Calculated properties

We ran r2SCAN on lutetia (R-3) and found that its magnetic moment is 0.00 μ_B/atom.

We ran PBEsol, at 300 K with vibrations on Yb2NiCu (Amm2) and found that its finite-temperature volume V at 300 K (DFT-PBEsol, vibrations included) is 20.00 Å³ per atom.

We ran r2SCAN on PrIn4Te5 (R-3m) and found that its cell volume per atom is 32.9 Å³ per atom.

When tetragonal STO (I4/mcm) is calculated with HSE06, the cell volume per atom is 11.8 Å³ per atom. As measured, it has a volume of 11.84 Å³/atom (diffraction).

When Ni2CoSe4 (C2/m) is calculated with r2SCAN, the magnetic moment is 0.00 μ_B/atom.

When AgPS3 (C2/m) is calculated with r2SCAN+rVV10, the cell volume per atom is 21.0 Å³ per atom. In experiments on AgPS3 (C2/m), the volume is 21.13 Å³/atom (diffraction).

We ran r2SCAN+rVV10 on PaAsTe (I4/mmm) and found that its magnetic moment is 0.00 μ_B/atom.

We ran r2SCAN+U+rVV10 on rock-salt cobalt monoxide and found that its ΔE_f is -1.22 eV/atom. In the lab, CoO (Fm-3m) shows a formation enthalpy of -56.9 kcal/mol (298 K).

When YTaOs2 (Fm-3m) is calculated with PBE, the theoretical band gap is 0.00 eV.

When α-sodium metaaluminate (R-3m) is calculated with PBE0, the theoretical band gap is 7.58 eV.

When Al2Si3O8(OH)2 (P1) is calculated with r2SCAN+D4, the cell volume per atom is 10.8 Å³ per atom.

When NaBSe3 (Cc) (nonmagnetic calculation) is calculated with r2SCAN+rVV10, the ΔE_f is -0.51 eV/atom.

We ran r2SCAN on RbAu4Pb (F-43m) and found that its crystallographic density D_x is 13.22 g/cm3, its formation energy ΔE_cp relative to the most competing phases is 149 meV per atom, its atomization energy per atom is 2.92 eV/atom and its DOS at E_F is 0.77 per eV per atom.

When Pt3Sb (I4/mmm) is calculated with PBE, the crystallographic density D_x is 17.03 g/cm3, the formation energy ΔE_cp relative to the most competing phases is 36 meV per atom, the atomization energy per atom is 5.01 eV/atom and the DOS at E_F is 0.16 per eV per atom.

We ran r2SCAN+rVV10 on K9I8 (P-3m1) and found that its crystallographic density D_x is 2.94 g/cm3, its formation energy ΔE_cp relative to the most competing phases is 13 meV per atom, its atomization energy per atom is 2.75 eV/atom and its DOS at E_F is 0.06 per eV per atom.

We ran r2SCAN on K2PbCoO4 (C2) and found that its crystallographic density D_x is 4.67 g/cm3, its formation energy ΔE_cp relative to the most competing phases is 68 meV per atom and its atomization energy per atom is 3.95 eV/atom.